Compound  Symmetry  experiment  Theory  ΔHf [eV atom⁻¹]
CaAs2Se4  R-3m, no. 166  -  r2SCAN meta-GGA  -0.6
Ga2S3  C2221, no. 20  Ga2S3 (Cc): formation enthalpy = -516 kJ/mol, or -1.07 eV/atom (298 K, thermochemical tables)  r²SCAN+rVV10  -0.8
CoMnS2  P3m1  -  r2SCAN meta-GGA  -0.8
CuMnOSe  P63mc, no. 186  -  r²SCAN+rVV10  -0.9